Computed values

We ran HSE06 on rhombohedral Mn$_3$TiP$_6$Te$_2$O$_{24}$ (space group R3) and found that its computed band-gap energy is 2.9 eV.

When rhombohedral Y$_8$PdGe$_3$Te$_4$ (space group R$\bar{3}$m) is calculated with r²SCAN+rVV10, the number of 4p electrons per germanium atom in filled states is 3.3, the E$_F$-referenced center of mass of the occupied Ge 4p partial DOS is -1.68 eV, the number of 5s electrons per tellurium atom in filled states is 1.7, the E$_F$-referenced center of mass of the occupied Te 5s partial DOS is -12.10 eV, the number of 5p electrons per tellurium atom in filled states is 4.6 and the E$_F$-referenced center of mass of the occupied Te 5p partial DOS is -3.75 eV.

We ran HSE06 on double perovskite Ca$_2$InSbO$_6$ and found that its computed minimum vertical gap between the valence and conduction bands is 4.19 eV, its computed E$_g$ (with SOC) is 4.10 eV and its computed lowest direct bandgap including spin-orbit interaction is 4.19 eV. Experiment gives Ca2InSbO6 (P21/c) a band gap of 4.5 eV (powder, diffuse reflectance).

We ran r²SCAN on CaMg2Ru (space group Cmcm) and found that its energy width ΔE of the hyperbolic window is 0.00 eV and its mean interband ε″ (800–2500 nm) is 35.

We ran r²SCAN on orthorhombic Dy$_3$ReO$_7$ (space group C222$_1$) and found that its ⟨μ$_{spin}$(Re)⟩ including induced moments is 1.86 μ_B.

When CsRbSiOSeS (space group C2/m) is calculated with r²SCAN+rVV10, the conduction-band effective mass is 0.38 m₀.

We ran r²SCAN on Cs2RuF6 (space group I4/mmm) and found that its avg. Bader charge (Cs) is 0.94 e, its avg. Bader charge (Ru) is 2.17 e and its avg. Bader charge (F) is -0.68 e.

When cubic ThRu$_3$C (space group Pm$\bar{3}$m) is calculated with r²SCAN, the unscreened Drude plasma energy is 4.79 eV, the lowest plasmon excitation energy is 12.79 eV, the solar absorptance at zero transmittance is 50 %, the daylight transmittance of a 10 nm film is 27 % and the mean interband ε″ (800–2500 nm) is 24.